PBE+D3(BJ) predicts that trigonal ordered Ga$_{0.625}$Al$_{0.375}$Se (No. 156) (remark: without LO-TO splitting) has a highest phonon wavenumber at q = 0 (without LO–TO splitting) of 413 cm-1. PET-OMat-S (machine-learned potential) predicts that orthorhombic ordered Si$_{0.375}$Ge$_{0.625}$ (No. 25) ((100) plane strained biaxially by -0.75%) (remark: without LO-TO splitting) has a highest phonon wavenumber at q = 0 (without LO–TO splitting) of 458 cm-1. EAM (force field) gives AlCu (R-3m) (+2.4% uniaxial strain along [0001], other dimensions held) (remark: without LO-TO splitting) a highest phonon wavenumber at q = 0 (without LO–TO splitting) of 297 cm-1. PET-OMat-S (machine-learned potential) predicts that Sc2YN3 (I4/mmm) (remark: without LO-TO splitting) has a highest phonon wavenumber at q = 0 (without LO–TO splitting) of 573 cm-1. PBE+D3(BJ) gives 1T-HfS2 (P-3m1) (remark: without LO-TO splitting) a highest phonon wavenumber at q = 0 (without LO–TO splitting) of 331 cm-1. Experimentally, HfS2 (P-3m1) has a highest zone-centre phonon of 340.2 cm⁻¹ (1T, 300 K, Raman scattering). PET-OMat-S (machine-learned potential) predicts that L10 AuCu (remark: without LO-TO splitting) has a highest phonon wavenumber at q = 0 (without LO–TO splitting) of 188 cm-1. GFN1-xTB (tight binding) gives monoclinic ordered AlP$_{0.5}$As$_{0.5}$ (No. 8) (remark: without LO-TO splitting) a highest phonon wavenumber at q = 0 (without LO–TO splitting) of 400 cm-1. PBE+D3(BJ) gives orthorhombic Ga$_2$AlNP$_2$ (No. 44) (remark: without LO-TO splitting) a highest phonon wavenumber at q = 0 (without LO–TO splitting) of 532 cm-1. PBEsol gives rhombohedral Zn$_2$InAl$_3$O$_8$ (zinc indium aluminum oxide) (No. 166) (remark: without LO-TO splitting) a highest phonon wavenumber at q = 0 (without LO–TO splitting) of 691 cm-1. MACE-MPA-0+D3(BJ) (machine-learned potential) gives Rb3NbTe4 (I-42m) (remark: without LO-TO splitting) a highest phonon wavenumber at q = 0 (without LO–TO splitting) of 244 cm-1. Stillinger-Weber (force field) gives a sheet of W2Se3S (-2% biaxial strain in its plane) (remark: without LO-TO splitting) a highest phonon wavenumber at q = 0 (without LO–TO splitting) of 456 cm-1. PBEsol gives tetragonal SrO$_2$ (strontium peroxide) (No. 139) (in the BaO$_2$ lattice) (remark: without LO-TO splitting) a highest phonon wavenumber at q = 0 (without LO–TO splitting) of 905 cm-1. In experiments on unstrained SrO2 (I4/mmm), the highest zone-centre phonon is 865 cm⁻¹ (powder, Raman). PET-OMat-S (machine-learned potential) gives tetragonal intermetallic TiNbRuCo (No. 99) (remark: without LO-TO splitting) a highest phonon wavenumber at q = 0 (without LO–TO splitting) of 296 cm-1. rigid-ion Morse (force field) predicts that orthorhombic CaSc$_2$TiO$_6$ (calcium scandium titanium oxide) (No. 44) (remark: without LO-TO splitting) has a highest phonon wavenumber at q = 0 (without LO–TO splitting) of 811 cm-1. MACE-MPA-0 (machine-learned potential) gives Cu2InScO4 (C2/m) (remark: without LO-TO splitting) a highest phonon wavenumber at q = 0 (without LO–TO splitting) of 635 cm-1. PET-OMat-S+D3(BJ) (machine-learned potential) predicts that monoclinic HfSnS$_2$Se$_2$ (No. 10) ((100) plane strained biaxially by -1.5%) (remark: without LO-TO splitting) has a highest phonon wavenumber at q = 0 (without LO–TO splitting) of 317 cm-1. LDA gives chalcopyrite lithium indium telluride (No. 122) (remark: without LO-TO splitting) a highest phonon wavenumber at q = 0 (without LO–TO splitting) of 356 cm-1. MACE-MPA-0 (machine-learned potential) gives a sheet of HfSTe (remark: without LO-TO splitting) a highest phonon wavenumber at q = 0 (without LO–TO splitting) of 264 cm-1. Stillinger-Weber (force field) gives sphalerite-type cadmium telluride ((001) plane strained biaxially by -0.75%) (remark: without LO-TO splitting) a highest phonon wavenumber at q = 0 (without LO–TO splitting) of 171 cm-1. In the lab, unstrained CdTe (F-43m) shows a highest zone-centre phonon of 141 cm⁻¹ (Raman scattering). PBE predicts that CoSe (P63/mmc) (at 6 GPa) (remark: without LO-TO splitting) has a highest phonon wavenumber at q = 0 (without LO–TO splitting) of 247 cm-1. PBEsol predicts that cubic vanadium carbide (remark: without LO-TO splitting) has a highest phonon wavenumber at q = 0 (without LO–TO splitting) of 567 cm-1. MACE-MPA-0 (machine-learned potential) predicts that monoclinic ZrPdGe$_2$Si$_2$ (No. 5) (remark: without LO-TO splitting) has a highest phonon wavenumber at q = 0 (without LO–TO splitting) of 241 cm-1. MACE-MPA-0 (machine-learned potential) predicts that tetragonal SrTiO$_3$ (strontium titanate) (No. 99) ((001) plane strained biaxially by +1.6%) (remark: doubtful: the cell's symmetry or starting geometry may have kept it from a lower structure; without LO-TO splitting) has a highest phonon wavenumber at q = 0 (without LO–TO splitting) of 501 cm-1. In experiments on unstrained SrTiO3 (cubic perovskite, Pm-3m), the highest zone-centre phonon is 546.1 cm⁻¹ (single crystal, 300 K, FTIR reflectivity). SevenNet-0 (machine-learned potential) gives tetragonal Pb$_2$RuNbO$_6$ (lead ruthenium niobium oxide) (No. 123) (remark: without LO-TO splitting) a highest phonon wavenumber at q = 0 (without LO–TO splitting) of 618 cm-1.